DFT results

ideal β-cristobalite GeO$_2$ | HSE06@PBE | theoretical band gap 4.86 eV; vs expt.: GeO2 (rutile, P42/mnm): band gap 4.68 eV
Ge$_2$Bi$_2$Te$_5$ (Cm, #8), biaxially strained by +2% in the (100) plane | PBEsol | volume 33.6 Å³ per atom
InGaSb2 (P3m1) | LDA (remark: doubtful) | shear modulus (Hill average) 26.56 GPa | Young's modulus (Hill average) 67.65 GPa | elastic constant C11 87.18 GPa | elastic constant C12 33.60 GPa | elastic constant C13 25.03 GPa | elastic constant C33 106.7 GPa
GeSi$_3$O$_8$ (P3m1, #156) | PBE | theoretical band gap 4.59 eV
NiSnAs$_2$ (nickel tin arsenide) (R3m, #160), ε_[11-20] = +1%, uniaxial | PBE | theoretical band gap 0.00 eV
IrPd$_2$NiGe$_2$ (iridium palladium nickel germanide) (P-4m2, #115), ε_[100] = -1.2%, uniaxial | PBEsol | density of states within about 0.2 eV of the Fermi level 0.375 states/eV per atom | energy relative to the unstrained cell 0.631 meV/atom | uniaxial stress, positive in tension -1.073 GPa
Sn6PAs3 (R-3m) | PBE (remark: doubtful) | density of states within about 0.2 eV of the Fermi level 0.256 states/eV per atom
Cd$_2$ZnS$_2$Se (P3m1, #156), [0001]–[1-100] shear strain: +4.5% | PET-OMat-S (machine-learned potential) | energy relative to the unstrained cell 2.775 meV/atom | shear stress 0.780 GPa
LaYAl2O6 (R32) | PBEsol (remark: doubtful: it includes the strain energy of another functional's geometry) | formation energy -3.36 eV per atom
SnSi$_4$ (tin silicide) (Cm, #8), biaxially strained by +0.5% in the (010) plane | PBE | energy relative to the unstrained cell 0.598 meV/atom | mean in-plane stress, positive in tension 0.830 GPa
TaTi3Si4 (Pmmm) | PBEsol | density of states within about 0.2 eV of the Fermi level 0.594 states/eV per atom
TiMn$_2$ intermetallic (P6$_3$/mmc, #194) | PBEsol | volume 12.2 Å³ per atom; vs expt.: volume 13.38 Å³/atom (diffraction)
trigonal Se (P3$_2$21, #154), ε_[11-20] = -0.75%, uniaxial | LDA (remark: doubtful: it relaxed to a cell whose proportions differ from the given one's by over 8%) | volume 23.5 Å³ per atom; vs expt.: unstrained Se (P3221): volume 27.10 Å³/atom (diffraction)
trigonal SbI$_3$ | r2SCAN+D3(BJ) (remark: doubtful) | electron effective mass 0.67 electron masses
MgAgZnGe (F-43m), on the lattice of MgAgZnSn | optB88-vdW | density of states within about 0.2 eV of the Fermi level 0.486 states/eV per atom | mean Fermi velocity 9.661 10⁵ m/s
ZnLa$_2$P$_2$Te (P-6m2, #187), biaxially strained by +1.5% in the (0001) plane, cell otherwise fixed | PET-MAD-S 1.6 (machine-learned potential) | energy relative to the unstrained cell 4.457 meV/atom | mean in-plane stress, positive in tension 1.391 GPa